First-principles data

* LaCrGe3 (P63/mmc), spins ferromagnetic: r2SCAN (remark: doubtful: it includes the strain energy of another functional's geometry) E_form -0.48 eV per atom
* ideal beta-cristobalite germanium(IV) oxide (No. 227): SevenNet-0 (machine-learned potential) E_form -1.54 eV per atom [observed: GeO2 (P3121): formation enthalpy -550 kJ/mol (298 K, thermochemical tables)]